Calculated properties

With r2SCAN meta-GGA, we obtain for ordered Ba0.25Sr0.25Ca0.5S2 (space group P2, monoclinic) a volume of 25.7 Å3/atom. In experiments on TlInTe2 (I4/mcm), the thermal conductivity is 0.46 W/(m K) (303 K, lattice part). Calculations on TlSe-type TlInTe2 (space group I4/mcm) with DFT (PBEsol) (remark: doubtful) yield a lattice thermal conductivity perpendicular to the c axis at 300 K of 0.284 W/m·K. Calculations on ordered Ga0.25Al0.75As0.5P0.25Sb0.25 (space group Pm, monoclinic) (+1% biaxial strain in the (001) plane, other dimensions held) with HSE06 hybrid DFT yield a lowest zone-center optical phonon frequency (negative if imaginary) of 61.42 cm-1. Calculations on Li2InRhO4 (space group P2/m) with r2SCAN meta-GGA yield a hole conductivity effective mass (directional harmonic mean) of 2.153 mₑ. With MACE-MPA-0 (machine-learned potential), we obtain for ScTaIr2 (space group Cmmm, orthorhombic) a volume of 16.4 Å3/atom. With PET-MAD-S 1.6 (machine-learned potential), we obtain for CsRbAg2BrCl3 (space group Cm) an isotropic shear modulus μ (Hill approximation) of 5.96 GPa, a VRH Young's modulus of 16.11 GPa, an isotropic Poisson ratio (VRH) of 0.352, a longitudinal acoustic velocity (polycrystalline average) of 2.555 km/s, a polycrystalline transverse sound velocity of 1.220 km/s and a Debye temperature from elastic wave velocities of 128.4 K. When BaSnO3 (Pm-3m) is measured, the smallest direct gap is 3.5 eV (single crystal, onset of direct absorption, approximate, ellipsometry). With DFT-LDA, we obtain for barium stannate (BaSnO3) (space group C2/m, monoclinic) a calculated lowest direct bandgap of 2.131 eV. When TiIr (P4/mmm) is measured, the volume is 15.21 Å³/atom (diffraction). Calculations on B2 TiIr with AM05 yield a volume of 14.6 Å3/atom.